## CsCl-type iron monoaluminide
revPBE results
V/N: 12.2 Å³ per atom
experiment: volume = 12.32 Å³/atom (diffraction)

## Hf2ZrC3 [Cmcm]
PET-OMat-S (machine-learned potential) results
V/N: 12.7 Å³ per atom